* LiF (Fm-3m): PET-MAD-S 1.6 (machine-learned potential) mean atomic volume 8.0 Å³ per atom [measured: volume 8.17 Å³/atom (diffraction)]
* tetragonal ZrCuSiAs(100) slab (P4/nmm, no. 129), d$_{slab}$ = 7.3 Å: RPBE vacuum work function 4.40 eV
* NiSi (Pmmn), (010) surface, 9.8 Å film: DFT (PBEsol) vacuum work function 4.99 eV [measured: NiSi (Pnma): work function 4.7 eV]
* tetragonal Ba$_{2}$HfZrO$_{6}$ (P4/mmm, no. 123), Ca$_{\mathrm{Ba}}$, 1/6 substitution: DFT (PBEsol) substitution energy 0.75 eV